* ZrSi₂O₆ (C222), 8 GPa: PBEsol computed bandgap energy 4.92 eV
* BaSrHf₂O₆ (Fm-3m), biaxially strained by +3% in the (001) plane, cell otherwise fixed: vdW-DF-cx computed bandgap energy 3.39 eV
* orthorhombic nickel monosilicide (Pnma), shear strain of +4.5% between the [010] and [100] directions: r²SCAN+rVV10 computed bandgap energy 0.00 eV; vs experiment: unstrained NiSi (Pnma): band gap = 0 eV (a metal, no gap)
* WVTe₄, 2D sheet, same cell size and shape as WMoTe₄: r²SCAN computed bandgap energy 0.00 eV
* NbSiC2 (P3m1), P3m1 order with 38% unlike pairs: PBEsol computed bandgap energy 0.00 eV
* zirconium tetrafluoride (Ccce), 6 GPa: LDA computed bandgap energy 5.64 eV
* CaZnF4 (I41/a): r²SCAN computed bandgap energy 5.77 eV
* ZnSiSe₃ (Cm), 1.5 GPa: HSE06@PBE (remark: doubtful: the step to a band edge, which was taken from another method's bands, may not hold here) computed bandgap energy 1.14 eV
* zirconium titanate (Cmmm), uniaxial strain ∥ [001]: +1.5%, transverse dimensions constant: HSE06 computed bandgap energy 3.54 eV; vs experiment: unstrained ZrTiO4 (alloy, Pbcn): band gap = 3.65 eV (diffuse reflectance at room temperature)
* HfTi₄S₃Se₇ (P3m1): LDA computed bandgap energy 0.00 eV
* SrCd₃F₈ (Pm-3m): HSE06@PBE computed bandgap energy 5.56 eV
* Pt₂Sn (P6₃/mmc), 20 GPa: LDA computed bandgap energy 0.00 eV